Simulation summary

Calculations on CsCuS (Cmcm, no. 63) with HSE06 hybrid DFT yield a cell volume per atom of 35 Å^3/atom.
When Ca2PI (R-3m) is measured, the volume is 29.75 Å³/atom (diffraction). Calculations on Ca₂PI (R-3m, no. 166) with r2SCAN meta-GGA yield a cell volume per atom of 30 Å^3/atom.